Calculated properties

Within r²SCAN+rVV10, ScZr2Po4Te2 (P2/m) is found to have a net magnetization of 0.0 μB per atom. Within PET-OMat, on slabs that it relaxed and DFT didn't, K3Zn2F7 (I4/mmm) is found to have a weighted surface energy of the Wulff shape (slabs relaxed by MLIP only) of 0.28 J m-2, an A_hkl/A_total of the dominant {hkl} form in the Wulff construction (MLIP-only slab relaxation) of 48 %, a Wulff shape flatness (slabs relaxed with an MLIP only) of 1.66, a Wulff shape elongation (slabs relaxed with an MLIP only) of 1 and a Wulff particle sphericity Ψ (slabs relaxed by MLFF only) of 0.82. BaAgGe (P63/mmc) was studied in GGA-PBE, where its cell volume per atom equals 29 Å^3/atom. Ca(OH)I (Pnma) was studied in r²SCAN+rVV10, where its density equals 3.73 g/cm^3, its energy relative to competing phases equals -59 meV/atom and its cohesive energy of the solid equals 4.25 eV atom⁻¹. Within r²SCAN, hexagonal Pd2Ge is found to have a net magnetization of 0.0 μB per atom. Within r²SCAN, K2CN2 (potassium cyanamide) (C2/m) (face: (0 0 1)) is found to have an area-averaged γ of the equilibrium crystal shape (ECS) of 0.28 J m-2, a relative area of the most exposed facet family in the Wulff construction of 34 %, an equilibrium morphology flatness of 1, a crystal elongation from the Wulff construction of 1.23, an equilibrium crystal shape (ECS) sphericity Ψ of 0.82 and a ΔE_f (5 nm particle) of -0.553 eV atom⁻¹. Within r²SCAN+rVV10, Na3YIBr5 (Fdd2) is found to have a net magnetization of 0.0 μB per atom. Within r²SCAN, RhCuSn (P63/mmc) is found to have a cell volume per atom of 15 Å^3/atom. BaCaSiSeS3 (Pnma) was studied in an estimate of Eu²⁺'s light (r²SCAN+U ΔSCF and a learned potential's force constants), where its estimated ΔE_Stokes(Eu²⁺) equals 0.32 eV and its estimated Eu(II) PL linewidth at room temperature equals 220 meV. H2N–Si–NH–Si–Br dimers was studied in VASP (PBE, initial state), where its 2p core-level shift (CLS) of the right-hand silicon atom equals 0.94 eV. Within r²SCAN+rVV10, UB2O6 (uranyl metaborate) (C2/c) is found to have a cell volume per atom of 12 Å^3/atom. When UB2O6 (C2/c) is measured, the volume is 12.85 Å³/atom (diffraction). Within VASP (PBEsol), H in Rh–2000 ppm Ir at 150 °C and −1.5 GPa (remark: positive pressure is hydrostatic tension) is found to have an E_mig of 0.566 eV, a binding energy of the trap of -0.00733 eV, a base-10 logarithm of the apparent diffusion coefficient D_app in m² s⁻¹ of -13.05 and a base-10 logarithm of the apparent Sieverts coefficient in mol/(m³ Pa^½) of -1.60. LaRhO3 (lanthanum rhodate) (R-3c) was studied in r²SCAN, where its density equals 7.77 g/cm^3, its energy relative to competing phases equals 20 meV/atom and its cohesive energy of the solid equals 5.95 eV atom⁻¹. As measured, LaRhO3 (perovskite, Pnma) has a density of 7.866 g/cm³ (from unit-cell volume). Ce2N2Te (C2/m) was studied in r²SCAN+rVV10, where its density equals 7.11 g/cm^3, its energy relative to competing phases equals 49 meV/atom and its cohesive energy of the solid equals 5.93 eV atom⁻¹. BiMoO4Cl (C2/m) was studied in HSE06+D3, where its net magnetization equals 0.0 μB per atom. ordered Hg0.5Cd0.25Zn0.25S (R3m) was studied in r²SCAN+rVV10, where its calculated smallest direct gap equals 0.49 eV. Within r²SCAN, FeAl6 (Cmcm) is found to have a density of 3.52 g/cm^3, an energy relative to competing phases of 1 meV/atom, a cohesive energy of the solid of 3.87 eV atom⁻¹ and a DOS at E_F of 0.33 per eV per atom. In experiments on it, the density is 3.407 g/cm³ (X-ray). The (111) face of CeRe2 (Fd-3m) was studied in GGA-PBE, where its workfunction equals 2.5 eV. Within r²SCAN+rVV10, the (10-11) face of WTeO6 (R-3) is found to have a semilocal ionisation potential IP = E_vac − E_V of 7.31 eV and an EA (semi-local DFT) of 4.82 eV. Within VASP (mBJ), 0.95 µm of GaAs, doped to 1e15 cm⁻³ (remark: an upper limit) is found to have a log10 tunnel current at BV of -20 A/cm². Within HSE, Y2Te3 (yttrium(III) telluride) (C2/m) is found to have a heat of formation of -1.7 eV atom⁻¹. Within r²SCAN, Er2Ni2I (R-3m) is found to have a density of 8.45 g/cm^3, an energy relative to competing phases of 46 meV/atom and a DOS at E_F of 0.71 per eV per atom. YCuSb (F-43m) was studied in r²SCAN, where its net magnetization equals 0.0 μB per atom. LaZrBi (P4/nmm) was studied in GGA-PBE, where its net magnetization equals 0.1 μB per atom. Within r²SCAN, Eu2NF2 (P3m1) is found to have a net magnetization of 2.6 μB per atom. Within r²SCAN+rVV10, Ba2La6Te7 (Fm-3m) is found to have a heat of formation of -1.7 eV atom⁻¹. Within our DFT code (r²SCAN), 10^16.77 cm⁻³ Nb-doped MoSe2 from growth at 440 °C and anion share 0 is found to have a common logarithm of the number of holes per cubic centimeter of 16.71, an acceptor ionisation energy of 0.0840 eV, a log10 dopant solubility [cm^-3] of 19.72 and a supersaturation expressed as a chemical potential difference of -0.758 eV. Within HSE, KGeIO6 (P312) is found to have a calculated smallest direct gap of 4.75 eV. Ba2BiInO6 (Fm-3m) was studied in HSE, where its calculated smallest direct gap equals 0.86 eV. Ba5LaBi3 (Fmmm) was studied in GGA-PBE, where its heat of formation equals -0.8 eV atom⁻¹. LuPdAs (P-62m) was studied in r²SCAN, where its ΔE for the lowest-energy site swap of two unlike atoms equals 2.45 eV. The (011) face of NbPS (Immm) was studied in GGA-PBE, where its workfunction equals 5.2 eV.